DFT results

Ag4Cd2SnGeS8 (Pm) by PET-OMAD-S (machine-learned potential) => volume 23 Å³ per atom
LaY2Ni9 (R-3m) by PBEsol => volume 14 Å³ per atom
Ta2Nb2As7P (P1) by HISS => volume 17 Å³ per atom
Ta2IrCo2 (P4/mbm) by r²SCAN => volume 14 Å³ per atom
SrSi2 (P-3m1) by r²SCAN => volume 23 Å³ per atom [experimental value: SrSi2 (P4132): volume 23.26 Å³/atom (diffraction)]
TaMo2 (P4/mmm) by EAM (force field) => volume 16 Å³ per atom
ordered Mg2In2.5Ga0.5 (P-1) by PBEsol => volume 22 Å³ per atom
Tl2WBr6 (I4/m) by PET-OMAD-S (machine-learned potential) => volume 29 Å³ per atom